1. ordered Ta0.5Nb0.5P in Pc, Pc order with 38% unlike pairs: DFT (PBEsol) mass density 9.000 g cm⁻³, nearest-neighbor distance averaged over all atoms 2.514 Å, a-axis lattice constant 4.684 Å, b-axis lattice constant 9.368 Å, c 6.114 Å, lattice angle β of the conventional cell 112.5 deg
2. Nb2ZrH4 in I41/a: DFT (PBE) V/N 10 Å³/atom
3. Pb4C3Ge in Amm2, -1% uniaxial strain along [001]: DFT (PBEsol) density of states N(E) averaged over approximately EF ± 0.2 eV 0.196 states/eV per atom, elastic strain energy 0.479 meV atom⁻¹, σ (uniaxial, tension positive) -0.673 GPa
4. Al2SrSi2 in P-3m1, -1.5% biaxial strain in the (0001) plane: DFT (PBE) density of states N(E) averaged over approximately EF ± 0.2 eV 0.126 states/eV per atom, elastic strain energy 4.832 meV atom⁻¹, direction-averaged in-plane stress σip (positive for tension) -2.344 GPa
5. TiScLa2O6 in P4/mmm: DFT (PBEsol) (remark: doubtful) density of states N(E) averaged over approximately EF ± 0.2 eV 0.410 states/eV per atom, spin polarisation in the vicinity of the Fermi level 4.70 %, highest spin magnetic moment among all atomic sites 0.047 Bohr magnetons
6. ordered PbS0.5Se0.5, 2D sheet: HSE06 hybrid DFT calculated Eg (direct) 1.810 eV
7. Mg4CaBaAs4 in P2/m, -0.8% biaxial strain in the (001) plane: DFT (PBEsol) elastic strain energy 1.066 meV atom⁻¹, direction-averaged in-plane stress σip (positive for tension) -0.848 GPa
8. NbWS2Se2 in P-6m2: r2SCAN meta-GGA density of states N(E) averaged over approximately EF ± 0.2 eV 0.470 states/eV per atom
9. BaCaAs in I4/mmm: SevenNet-l3i5 (machine-learned potential) V/N 33 Å³/atom
10. Zn5S3Se2 in R3m, -2.4% uniaxial strain along [1-100]: DFT-LDA electron effective mass m* 0.14 m_0
11. ordered Cd0.5Hg0.5Te in P3m1: Stillinger-Weber (force field) (remark: without LO-TO splitting) highest-frequency Γ mode without LO–TO splitting 198 cm-1
12. ordered CuCl0.5Br0.5 in Amm2: PET-MAD-S 1.6 (machine-learned potential) lowest zone-center optical phonon frequency (negative if imaginary) -35.88 cm-1
13. indium metal (In) in R-3m: DFT (PBE) density of states N(E) averaged over approximately EF ± 0.4 eV 0.453 states/eV per atom, total-energy difference E − E_Pm-3m -79.47 meV atom⁻¹
14. Bi2STe2, 2D sheet: r2SCAN meta-GGA (remark: doubtful) E_vac − E_VBM 6.3 eV
15. Al2PdLi in Fm-3m: WC V/N 14 Å³/atom [experiment: volume = 13.81 Å³/atom (diffraction)]
16. ordered Si0.5Ge0.5 in P3m1: PET-OMat-S (machine-learned potential) bulk modulus 72 GPa